Computed values

Crystal	Space group	System	Theory	Remark	Result	expt.
Si4GeC3	P-43m	biaxially strained by +0.8% in the (001) plane	r2SCAN meta-GGA	-	density of states within about 0.2 eV of the Fermi energy 0.108 states/eV per atom; elastic strain energy 1.617 meV atom⁻¹; direction-averaged in-plane stress σip (positive for tension) 2.536 GPa	-
Mn2AlB2 MAB phase	Cmmm	+3% biaxial strain in the (001) plane, other dimensions held	BEEF-vdW	-	density of states within about 0.2 eV of the Fermi energy 0.519 states/eV per atom; spin polarization P close to the Fermi level 29.11 %; maximum spin magnetic moment on a single atom 0.528 μB; elastic strain energy 26.73 meV atom⁻¹; direction-averaged in-plane stress σip (positive for tension) 14.67 GPa	unstrained Mn2AlB2 (Cmmm): ordered moment 0.71 μB (for Mn, 1.6 K, neutron powder diffraction)
ZrCu2Al	P63/mmc	-	r2SCAN+SOC	-	density of states within about 0.2 eV of the Fermi energy 0.349 states/eV per atom	-
Ca2AuCu	Fm-3m	-	LDA (VWN)	-	density of states within about 0.2 eV of the Fermi energy 0.736 states/eV per atom; average electron speed at the Fermi level 6.036 10⁵ m/s	-
1T-TaS2	-	-	SCAN+rVV10	-	density of states within about 0.2 eV of the Fermi energy 0.487 states/eV per atom; average electron speed at the Fermi level 5.479 10⁵ m/s	-
Ca5Mg	P-6m2	-	rev-vdW-DF2	-	density of states within about 0.2 eV of the Fermi energy 1.149 states/eV per atom	-
WCo	Pmma	under biaxial strain of +1.5% in the (001) plane, other dimensions fixed	r2SCAN meta-GGA	-	density of states within about 0.2 eV of the Fermi energy 0.840 states/eV per atom; average electron speed at the Fermi level 3.848 10⁵ m/s; direction-averaged in-plane stress σip (positive for tension) 10.08 GPa	-
HfNbSi2C4	P3m1	-	HSE06 hybrid DFT	-	density of states within about 0.2 eV of the Fermi energy 0.328 states/eV per atom; polycrystalline shear modulus in the Voigt-Reuss-Hill approximation 55.93 GPa; E_VRH 153.1 GPa; elastic tensor component C11 306.3 GPa; elastic tensor component C12 136.3 GPa; elastic tensor component C13 120.0 GPa	-
Ti2VWN2	P4mm	-	DFT-LDA	-	density of states within about 0.2 eV of the Fermi energy 0.652 states/eV per atom	-
Hf2RhAu3	P4mm	+1% strain along [110], no Poisson relaxation	TM	-	density of states within about 0.2 eV of the Fermi energy 0.461 states/eV per atom; elastic strain energy 1.725 meV atom⁻¹; tension-positive uniaxial stress 3.273 GPa	-
HfN	P-62m	-	DFT (PBEsol)	-	density of states within about 0.2 eV of the Fermi energy 0.631 states/eV per atom	-
Ba2ZnAl7	P-4m2	-	r2SCAN meta-GGA	doubtful	density of states within about 0.2 eV of the Fermi energy 0.299 states/eV per atom	-
FeS	P4/nmm	+2% strain along [100], no Poisson relaxation	HSE06+D3(BJ)	-	density of states within about 0.2 eV of the Fermi energy 0.272 states/eV per atom; average electron speed at the Fermi level 4.818 10⁵ m/s; elastic strain energy 2.968 meV atom⁻¹; tension-positive uniaxial stress 3.094 GPa	-
HfNiCuIn	F-43m	-	BLYP	-	density of states within about 0.2 eV of the Fermi energy 0.460 states/eV per atom; average electron speed at the Fermi level 4.287 10⁵ m/s	-
InGaB2P4	Amm2	-	DFT (PBEsol)	-	density of states within about 0.2 eV of the Fermi energy 0.019 states/eV per atom; polycrystalline shear modulus in the Voigt-Reuss-Hill approximation 65.48 GPa; E_VRH 163.2 GPa; νH 0.246; hardness (Vickers, empirical estimate) 9.888 GPa; vL (polycrystal) 6.854 km/s	-
Pd	Fm-3m	-	HISS	-	density of states within about 0.2 eV of the Fermi energy 1.371 states/eV per atom; average electron speed at the Fermi level 3.920 10⁵ m/s	-
1T-PdSe2	P-3m1	-	SCAN+rVV10	-	density of states within about 0.2 eV of the Fermi energy 0.360 states/eV per atom; average electron speed at the Fermi level 5.261 10⁵ m/s	-
orthorhombic NiGe	-	ε_[001] = -1%, uniaxial	HSEsol	-	density of states within about 0.2 eV of the Fermi energy 0.184 states/eV per atom; elastic strain energy 0.559 meV atom⁻¹; tension-positive uniaxial stress -1.458 GPa	-
CsVP2	Fd-3m	-	HSE06 hybrid DFT	-	density of states within about 0.2 eV of the Fermi energy 0.349 states/eV per atom; polycrystalline shear modulus in the Voigt-Reuss-Hill approximation 5.34 GPa; E_VRH 15.47 GPa; elastic tensor component C11 53.83 GPa; elastic tensor component C12 48.62 GPa; elastic tensor component C44 8.59 GPa	-
TiW2NbC2	Pm	at the lattice parameters of TiTa2NbC2	TM	-	density of states within about 0.2 eV of the Fermi energy 0.382 states/eV per atom	-
β1-Cu3Al	-	biaxially strained by +2% in the (111) plane	MGGAC	-	density of states within about 0.2 eV of the Fermi energy 0.261 states/eV per atom; average electron speed at the Fermi level 12.08 10⁵ m/s	-
NbTi3C2	Pm	-	HSE06 hybrid DFT	-	density of states within about 0.2 eV of the Fermi energy 0.510 states/eV per atom	-
MgIn3O	Pm-3m	on the lattice of MgY3O	DFT (PBEsol)	-	density of states within about 0.2 eV of the Fermi energy 0.438 states/eV per atom	-
ZnPSe	Pmn21	-	DFT-LDA	-	density of states within about 0.2 eV of the Fermi energy 0.363 states/eV per atom	-
Zn3Si	Cmmm	on the lattice of Cu3Si	r2SCAN meta-GGA	-	density of states within about 0.2 eV of the Fermi energy 0.246 states/eV per atom; unscreened plasma energy averaged over polarisation directions 11.82 eV; ⟨ρλ⟩ (orientational average) 5.680 10⁻¹⁶ Ω m²	-
TaWTi2C4	P3m1	-	AM05	-	density of states within about 0.2 eV of the Fermi energy 0.600 states/eV per atom	-
TiVSi	P4/nmm	-	HSE06 hybrid DFT	-	density of states within about 0.2 eV of the Fermi energy 0.427 states/eV per atom	-
PdZr2	I4/mcm	-	DFT (PBEsol)	-	density of states within about 0.2 eV of the Fermi energy 1.164 states/eV per atom; polycrystalline shear modulus in the Voigt-Reuss-Hill approximation 18.22 GPa; E_VRH 52.32 GPa; elastic tensor component C11 175.4 GPa; elastic tensor component C12 140.3 GPa; elastic tensor component C13 93.60 GPa	-
V3Ag	Cmmm	at the lattice parameters of Mo3Ag	vdW-DF-cx	-	density of states within about 0.2 eV of the Fermi energy 1.220 states/eV per atom; average electron speed at the Fermi level 2.452 10⁵ m/s	-
Nb3W2V	P4/mmm	-	vdW-DF3-opt1	-	density of states within about 0.2 eV of the Fermi energy 1.024 states/eV per atom	-
LiLaAg2	R-3m	-	TPSS	-	density of states within about 0.2 eV of the Fermi energy 0.689 states/eV per atom; average electron speed at the Fermi level 4.355 10⁵ m/s	-
ScMgPd6	P4/mmm	-	SOGGA	-	density of states within about 0.2 eV of the Fermi energy 0.947 states/eV per atom	-